formula  space group  system  method  remark  net spin moment [μB/atom]  measured
NbFeSn2O6  No. 123  -  HSE06  -  0.50  -
cubic BaFeO3  Pm-3m  spins ferromagnetic  BLYP  -  0.74  BaFeO3 (cubic perovskite, Pm-3m): saturation moment per atom 0.7 μB (powder, in a saturating field, magnetisation)
CrInO3  No. 161  +2% biaxial strain in the (11-20) plane  r2SCAN  -  0.60  -
InMn4O8  No. 186  -  r2SCAN  -  1.15  -
ReMoS4  No. 187  -  r2SCAN  -  0.15  -
PtNi2  I4/mmm  -0.8% uniaxial strain along [110]  PBE  -  0.55  -
VTi2TaO8  No. 8  -  PBE  -  0.17  -
Ti2MnCdO6  No. 146  +0.75% biaxial strain in the (0001) plane  LDA  -  0.50  -
PbMnNb  No. 189  -  PBEsol  -  0.94  -
TiKPI  No. 160  -  PBEsol  -  0.25  -
NiPtCoFe  No. 25  -0.8% uniaxial strain along [010]  vdW-DF-C09  -  1.36  unstrained NiPtCoFe (alloy, Fm-3m): saturation moment per atom 1.452 μB (50 K, isothermal magnetization)
lithium iron arsenide (LiFeAs)  No. 129  -  PBEsol  -  0.10  -
NiPd2Co  No. 123  -  LDA  -  0.82  -
Ru2CoSn  Fm-3m  -  PBEsol  -  0.70  -
NiCrAs  No. 189  -3.6% biaxial strain in the (0001) plane, other dimensions held  LAK  -  1.04  NiCrAs (P-62m): net moment 0.37 μB/atom (at 4.2 K, from magnetisation, by an Arrott plot, on a polycrystal)
CoAl  P63/mmc  spins alternating (0001) planes  PBEsol  -  0.00  -
ZrMnNi  Amm2  -  PBE  -  0.00  -
BaYFe3O7  Cmm2  -  r2SCAN  -  0.42  -
Pd5PtFeMn  No. 47  -  PBEsol  -  1.09  -
Cu3MgO4  No. 215  at 4 GPa  vdW-DF-cx  -  0.13  -
Au2MnBa  No. 123  -1% biaxial strain in the (110) plane  PBE  -  1.06  -
NiCoMn2  No. 47  -  PW91  -  0.00  -
Mn6SnGe  P4/mmm  -  MS2  not the ground state  1.71  -
Co4EuKP4  No. 65  -  PBE+U  -  0.78  -